First-principles data

PBE gives Hf3TiN4 (P2_1/m) ((100)-plane biaxial strain: +2.4%, cell clamped out of plane) a calculated electronic band gap of 0.00 eV. r2SCANh gives HgZn2SeTe2 (P3m1) (+4.5% biaxial strain in the (10-10) plane, other dimensions held) a calculated electronic band gap of 0.64 eV. Experiment gives GeBi2Te4 (R-3m) a formation enthalpy of -114 kJ/mol. PBE gives GeBi2Te4 (I-4m2) an enthalpy of formation of -0.06 eV atom⁻¹. HSE06 gives In4AlGaSe3S3 (Cm) a calculated minimum vertical band gap of 2.128 eV. revPBE predicts that Mn2CoCuSb2 (P-4m2) (ε_biax = +3% in the (100) plane) has a magnetization M of 1.34 μ_B/atom. r2SCAN gives Ge3SiO8 (C2/m) (+2% axial strain along [001] at fixed cross-section) a conduction-band effective mass of 0.30 m0. Experiment gives ZrO2 (P21/c) a volume of 11.74 Å³/atom (diffraction). MACE-MPA-0 (machine-learned potential) gives monoclinic zirconium(IV) oxide (P2_1/c) an atomic volume of 12.3 Å³ per atom. PBE0@PBE predicts that CdHf3O4H6 (Fm-3m) (at 12 GPa) has a calculated electronic band gap of 4.31 eV. MACE-MPA-0 (machine-learned potential) gives GST-124 (I-4m2) (external pressure of 3 GPa) an atomic volume of 30.1 Å³ per atom. GLLB-SC predicts that disilicon dinitride oxide (Cmc2_1) (shear strain of +3% between the [001] and [100] directions) has a calculated electronic band gap of 7.86 eV. MACE-MPA-0 (machine-learned potential) gives CdSnO3 (C2/m) (-3.6% biaxial strain in the (001) plane) a ΔE vs. the undeformed cell of 14.00 meV per atom and an average of the two in-plane principal stresses (tension taken as positive) of -3.802 GPa. PBE gives ZrTiN2 (P-3m1) an atomic volume of 11.3 Å³ per atom.